Q: What does LDA (VWN) give for monoclinic Co3Fe2 (space group C2/m)?
A: The N(E) within ~0.2 eV of EF is 1.401 states/eV per atom, the spin polarisation in the vicinity of the Fermi level is -7.81 % and the largest atomic spin magnetic moment is 2.325 μ_B.

Q: What does LDA give for cubic gold (space group Fm-3m)?
A: The N(E) within ~0.2 eV of EF is 0.282 states/eV per atom, the average vF is 13.43 10⁵ m/s, the polycrystalline shear modulus in the Voigt-Reuss-Hill approximation is 26.45 GPa, the polycrystalline Young's modulus (Hill) is 75.87 GPa, the C11 is 211.7 GPa and the C12 is 182.5 GPa.
As measured, it has a shear modulus of 28 GPa (fcc, polycrystal), a Young's modulus of 79 GPa, a C11 of 192.9 GPa (fcc, single crystal, 298 K, adiabatic) and a C12 of 163.8 GPa (fcc, single crystal, 298 K, adiabatic).